GaY₃O₆ (space group Cmc2₁) by r2SCAN0 -> calculated least direct gap 6.78 eV, density 5.49 g/cm³, energy above competing phases 3 meV/atom [observed: band gap = 5.49 eV (powder, UV-visible absorption)]
Ga₃CuP₂Se₂ (space group P-4m2) by HSE06 -> calculated least direct gap 1.57 eV
AgOF (space group P-1) by r²SCAN -> calculated least direct gap 0.98 eV
Pb₂TeSe (space group R-3m) by HSE06 -> calculated least direct gap 0.94 eV, calculated band gap with spin-orbit coupling 0.20 eV [observed: PbSe0.5Te0.5 (alloy, Fm-3m): band gap = 0.3 eV (300 K, optical gap)]
CuCsTe₃ (space group C2/c) by HSE06 -> calculated least direct gap 1.20 eV, density 5.05 g/cm³, energy above competing phases 43 meV/atom
YScB₂O₆ (space group R-3) by HSE06 -> calculated least direct gap 6.60 eV, calculated band gap with spin-orbit coupling 6.60 eV, density 3.83 g/cm³, energy above competing phases 13 meV/atom
distorted perovskite calcium hafnium sulfide by HSE06 -> calculated least direct gap 2.32 eV, calculated band gap with spin-orbit coupling 2.27 eV
Sc₂GeTe₄ (space group C2/m) by vdW-DF3-opt2 -> calculated least direct gap 0.63 eV
CoTlF₅ (space group C2/c) by HSE06 -> calculated least direct gap 1.74 eV
PtSe (space group P4₂/mmc) by HSE06 -> calculated least direct gap 1.26 eV
calcium gallogermanate (space group C2) by HSE06 -> calculated least direct gap 5.08 eV, calculated band gap with spin-orbit coupling 5.08 eV
TaCuO₃ (space group R-3c) by HSE06 -> calculated least direct gap 2.25 eV, calculated band gap with spin-orbit coupling 2.16 eV, density 8.79 g/cm³, energy above competing phases 73 meV/atom [observed: band gap = 2.23 eV (powder, diffuse reflectance)]
CaGeF₆ (space group Fm-3m) by HSE06 -> calculated least direct gap 8.79 eV, calculated band gap with spin-orbit coupling 8.78 eV
In₂CTe (space group I-42d) by HSE06 -> calculated least direct gap 1.06 eV
ZrRa₄O₆ (space group R-3c) by r²SCAN -> calculated least direct gap 3.05 eV
Ga₄CdP₄S (space group Cm) by HSE06 -> calculated least direct gap 2.43 eV, calculated band gap with spin-orbit coupling 2.40 eV, density 4.27 g/cm³, energy above competing phases 35 meV/atom
K₂SiP₂ (space group Ibam) by HSE06 -> calculated least direct gap 2.56 eV, density 2.05 g/cm³, energy above competing phases -113 meV/atom
Al₂BeSiN₄ (space group Pmn2₁) by HSE06 -> calculated least direct gap 6.49 eV
BiScO3 (space group C2/c) by HSE06 -> calculated least direct gap 4.05 eV
yttrium carbodiimide (space group R-3c) by HSE06 -> calculated least direct gap 5.34 eV, density 2.77 g/cm³, energy above competing phases -177 meV/atom
Ruddlesden–Popper Ti₃Sr₄O₁₀ by HSE06 -> calculated least direct gap 3.71 eV, calculated band gap with spin-orbit coupling 3.36 eV [observed: Ti3Sr4O10 (I4/mmm): band gap = 3.39 eV (film, 49.3 nm, in the basal plane, ellipsometry and reflectivity)]
Ag₂S₃ (space group C2/c) by HSE06 -> calculated least direct gap 2.34 eV, calculated band gap with spin-orbit coupling 2.27 eV, density 3.85 g/cm³, energy above competing phases 90 meV/atom
SnRb₂O₂ (space group P2₁2₁2₁) by HSEsol -> calculated least direct gap 2.97 eV, calculated band gap with spin-orbit coupling 2.97 eV, density 4.50 g/cm³, energy above competing phases -13 meV/atom
neodymium scandate (space group Pnma) by PBE0 (remark: 4f levels left out) -> calculated least direct gap 6.93 eV, calculated band gap with spin-orbit coupling 6.90 eV [observed: NdScO3 (Pnma): band gap = 5.52 eV (film, ellipsometry)]
Cu2Al2SeS3 (space group C2) by HSE06 -> calculated least direct gap 2.85 eV
ottemannite tin sesquisulfide by HSE06+D3 -> calculated least direct gap 1.10 eV, density 4.97 g/cm³, energy above competing phases 2 meV/atom [observed: density = 4.87 g/cm³ (ottemannite, synthetic)]
Ba2InTaO6 (space group Fm-3m) by HSE06 -> calculated least direct gap 5.97 eV, calculated band gap with spin-orbit coupling 5.88 eV, density 7.77 g/cm³, energy above competing phases -65 meV/atom
Pt₂CuS₄ (space group P2/m) by HSE06+D3 -> calculated least direct gap 1.35 eV, density 8.03 g/cm³, energy above competing phases -16 meV/atom
Zn₃Rb₂S₄ (space group Ibam) by HSE06 -> calculated least direct gap 3.83 eV, calculated band gap with spin-orbit coupling 3.81 eV
Sn₂Be₂SbP₃ (space group C2) by HSE06 -> calculated least direct gap 1.11 eV
Ag₆TeO₈ (space group R-3) by r2SCAN+rVV10 -> calculated least direct gap 0.21 eV
double perovskite SmBa₂SbO₆ by HSE06 (remark: 4f levels left out) -> calculated least direct gap 5.71 eV